[DFT (LDA)] ScSbSTe2 (space group R3m): V/N = 26.1 Å³ per atom
[DFT (PBEsol)] ordered AlP₀.₅As₀.₅ (space group No. 160), +3.6% (0001) biaxial strain: V/N = 22.8 Å³ per atom
[DFT (PBE)] Fe₂Co₂N (space group No. 123): V/N = 10.5 Å³ per atom
[MACE-MPA-0 (machine-learned potential)] alpha-WO₃ (space group No. 129), -4.5% (110) biaxial strain (remark: doubtful): V/N = 13.3 Å³ per atom [measured: unstrained WO3 (P4/nmm): volume = 13.83 Å³/atom (diffraction)]